cubic Fe1 La2 S6 V1 (space group Fm-3m) by PW91 -> net spin moment 0.4 Bohr magnetons per atom
orthorhombic Co1 F4 Ni1 (space group Cmmm), (001) in-plane biaxial strain of +1.2% by DFT-PBEsol -> net spin moment 0.2 Bohr magnetons per atom
rhombohedral Fe2 Lu1 O4 (space group R-3m), opposite spins on successive (10-10) layers by HSEsol -> net spin moment 0.0 Bohr magnetons per atom; vs experiment: Fe2 Lu1 O4 (R-3m): net moment = 0.414 μB/atom (a saturated moment, from the magnetisation)
monoclinic Co6 Pd1 (space group C2/m), (100) in-plane biaxial strain of -3% by r²SCAN+rVV10 -> net spin moment 1.6 Bohr magnetons per atom
tetragonal Co4 Fe5 Pd1 (space group P4/mmm) by DFT-PBEsol -> net spin moment 2.1 Bohr magnetons per atom
rhombohedral Ba3 Ga1 Ni1 O6 (space group R-3c) by DFT-r2SCAN -> net spin moment 0.1 Bohr magnetons per atom
tetragonal Cu2 Sc1 Ti1 (space group P4/mmm), (001) in-plane biaxial strain of -1.2% by DFT-r2SCAN -> net spin moment 0.2 Bohr magnetons per atom
cubic Co3O4 by DFT-HSE06 -> net spin moment 0.0 Bohr magnetons per atom
orthorhombic Cu1 Mg1 O2 (space group Ama2) by DFT-PBE -> net spin moment 0.2 Bohr magnetons per atom
Ni2AuPb (space group Fm-3m), on the lattice of Ni2AuSn by revPBE -> net spin moment 0.0 Bohr magnetons per atom
MnRh (space group Pm-3m) by DFT (LDA) -> net spin moment 2.0 Bohr magnetons per atom
TlMnF4 (space group P-43m) by revPBE -> net spin moment 0.0 Bohr magnetons per atom